Formula  Symmetry  Case  Method  Remark  Result  experiment
MoSi4C5  P3m1  -  PBE  doubtful: the average over energy may be far from the value at the Fermi level itself, and can even change the other way  density of electronic states g(E) within roughly 0.4 eV on either side of the Fermi level 0.224 states/eV per atom  -
HfTiO4  P21/m  -  HSE06  -  computed E_gap 4.80 eV  HfTiO4 (orthorhombic, Pbcn): optical gap 3.42 eV (film, annealed, indirect allowed transition, XPS Hf:Ti 0.38:0.62, optical absorption)
rutile GeO2  P42/mnm  -  r2SCAN+D3(BJ)-ATM  -  mean atomic volume 9.3 Å³/atom  volume 9.20 Å³/atom (diffraction)
ordered Mg0.375Zn0.625O  Amm2, #38  neutral missing magnesium atom (VMg) (site 2 of 2), 32-atom supercell  LDA  doubtful: the moment doesn't fit the electron count, so bands are partly filled on this k-mesh  total spin moment per cell 1.841 Bohr magnetons; maximum local spin moment 0.326 Bohr magnetons  -
orthorhombic thallium monofluoride  Pbcm, #57  two-dimensional crystal, layer count 1  LDA  -  computed direct gap E_g,dir 3.486 eV  -
LiAlO2  P41212  (001) surface, 6.3 Å film  LAK  -  electron affinity (EA) 2.31 eV  -
WTaSeTe3  Pm  -  PBEsol  -  formation energy per atom -0.31 eV/atom  -
P4Te3  R-3m, #166  neutral phosphorus on the tellurium site (PTe) (site 2 of 2), supercell of 28 atoms, under tellurium-rich conditions  PBE+D3(BJ)  -  ΔE_f -0.44 eV  -